At the SG4 level, V_As⁰ (site 8 of 8) in ordered In0.375Ga0.625As (space group P1, No. 1) (simulation box of 32 atoms) shows a calculated widest gap near the Fermi level of 0.264 eV and a calculated gap between filled and empty levels of 0.000 eV.
According to RS-DDH, Fe substituting for Mn in FrRbMnF5 (space group Pmmm) (1 in 4) has a calculated widest gap near the Fermi level of 6.563 eV, a calculated gap between filled and empty levels of 6.563 eV, a net spin moment of the cell of 1 μB and a largest spin moment on one atom of 4.376 μB.
At the HSE06 hybrid DFT level, V_O⁰ (4-fold site) in NaO2Br (space group P2_1/c, No. 14) (simulation box of 32 atoms) shows a calculated widest gap near the Fermi level of 3.360 eV and a calculated gap between filled and empty levels of 3.360 eV.
At the HSE06 hybrid DFT level, Pb8Se3Te5 (space group Pmm2) shows a calculated widest gap near the Fermi level of 0.794 eV and a calculated gap between filled and empty levels of 0.794 eV.
According to DD-RSH-CAM, Ge_Cd in sphalerite-type cadmium telluride (1/16 substitution) has a calculated widest gap near the Fermi level of 1.330 eV and a calculated gap between filled and empty levels of 1.330 eV. When undoped CdTe (cubic, F-43m) is measured, the band gap is 1.45 eV.
At the DD-r2SCANH level, Zn4Mg4S5Te3 (space group P3m1, No. 156) shows a calculated widest gap near the Fermi level of 1.668 eV and a calculated gap between filled and empty levels of 1.668 eV.
At the HSE06 hybrid DFT level, rhombohedral BaBiO3 (space group R-3) shows a calculated widest gap near the Fermi level of 1.044 eV and a calculated gap between filled and empty levels of 1.044 eV.
According to PBE0-1/3, Mo substituting for Ti in perovskite YTiO3 (space group Pnma) (1 in 8) (remark: doubtful) has a calculated widest gap near the Fermi level of 3.957 eV. In experiments on undoped YTiO3 (Pnma), the band gap is 0.6 eV (single crystal, 4 K, absorption onset).
At the M06-2X level, Al3In3B2N8 (space group Cmm2, No. 35) shows a calculated widest gap near the Fermi level of 5.477 eV and a calculated gap between filled and empty levels of 5.477 eV.
According to HSE06 hybrid DFT, the indium gallium aluminum antimonide In2GaAl3Sb6 (space group P2, No. 3) has a calculated widest gap near the Fermi level of 1.198 eV and a calculated gap between filled and empty levels of 1.198 eV.
According to HSE06 hybrid DFT, Sb_S in ordered Mg0.25Zn0.75S (space group I-42m, No. 121) (1/16 substitution) (remark: doubtful) has a calculated widest gap near the Fermi level of 1.471 eV, a net spin moment of the cell of 1 μB and a largest spin moment on one atom of 0.459 μB. Experimentally, Mg0.25Zn0.75S (alloy, P63mc) has a band gap of 3.95 eV (film, 300 K, optical transmission).
At the HSE06 hybrid DFT level, Ir_Si (site 1 of 2) in keatite (silicon dioxide) (space group P4_32_12, No. 96) (1/12 substitution) (remark: doubtful: the run may have ended in a false, metastable or unconverged electronic or spin state) shows a calculated widest gap near the Fermi level of 2.297 eV, a calculated gap between filled and empty levels of 2.297 eV, a net spin moment of the cell of 1 μB and a largest spin moment on one atom of 0.490 μB. In experiments on undoped SiO2 (α-quartz, P3121), the band gap is 8.9 eV.
According to DD-PBE0+SOC, Lu_Y⁰ (site 1 of 2) in lanthanum yttrium lutetium oxide LaY2Lu3O9 (space group Cm, No. 8) (simulation box of 30 atoms) has a calculated widest gap near the Fermi level of 5.915 eV and a calculated gap between filled and empty levels of 5.915 eV.
At the r2SCAN meta-GGA level, V_P⁰ in CrLaP2O8 (space group P-3, No. 147) (simulation box of 36 atoms) shows a calculated widest gap near the Fermi level of 0.966 eV and a calculated gap between filled and empty levels of 0.226 eV.
At the r2SCAN meta-GGA level, Ruddlesden-Popper Al2Sm2SrO7 shows a calculated widest gap near the Fermi level of 0.591 eV and a calculated gap between filled and empty levels of 0.000 eV.
At the r2SCANh level, SnHf4Se9Te (space group Cm, No. 8) (remark: doubtful) shows a calculated widest gap near the Fermi level of 0.615 eV and a calculated gap between filled and empty levels of 0.615 eV.
According to DFT (PBEsol), V_Rb⁰ (8-fold site) in AgRb2AsS4 (space group P-1, No. 2) (simulation box of 32 atoms) has a calculated widest gap near the Fermi level of 1.407 eV and a calculated gap between filled and empty levels of 0.000 eV.
According to HSE06 hybrid DFT, As_O in cubic STO (1/24 substitution) (remark: doubtful: the cell's symmetry or starting geometry may have kept it from a lower structure) has a calculated widest gap near the Fermi level of 0.555 eV and a calculated gap between filled and empty levels of 0.555 eV. Experiment gives undoped SrTiO3 (Pm-3m) a band gap of 3.2 eV (powder, photoelectrochemical photocurrent spectrum).
According to r2SCAN-L, ZrSSe (space group P6_3mc, No. 186) has a calculated widest gap near the Fermi level of 0.931 eV and a calculated gap between filled and empty levels of 0.931 eV. Experimentally, ZrSSe (alloy, P-3m1) has a band gap of 1.32 eV (optical absorption).
According to rev-vdW-DF2, P_S in tungsten sulfoselenide (space group P-6m2, No. 187) (1/8 substitution) has a calculated widest gap near the Fermi level of 0.669 eV and a calculated gap between filled and empty levels of 0.000 eV. Measurements on WSeS (P3m1) find an optical gap of 1.84 eV (film, 1 layer, photoluminescence band centre).
At the r2SCAN+rVV10 level, N_O (next to 3 Sn) in manganese tin oxide Mn2Sn3O8 (space group C2/m, No. 12) (1/16 substitution) shows a calculated widest gap near the Fermi level of 0.292 eV and a calculated gap between filled and empty levels of 0.000 eV.
According to HSE06 hybrid DFT, Ge substituting for P (site 3 of 3) in Ga8P7As (space group Fmm2) (1 in 14) has a calculated widest gap near the Fermi level of 1.457 eV and a calculated gap between filled and empty levels of 0.000 eV.
According to PBE0, Pd_Ni in calcium nickel nitride Ca2NiN2 (space group I4/mmm, No. 139) (1/6 substitution) (remark: doubtful: a hybrid seldom loses a moment, so this one has probably kept a false state from its start) has a calculated widest gap near the Fermi level of 2.347 eV, a calculated gap between filled and empty levels of 2.347 eV, a net spin moment of the cell of 0.000 μB and a largest spin moment on one atom of 1.340 μB.
According to HSE03, Be2PN3 (space group Cmc2_1, No. 36) has a calculated widest gap near the Fermi level of 6.087 eV and a calculated gap between filled and empty levels of 6.087 eV.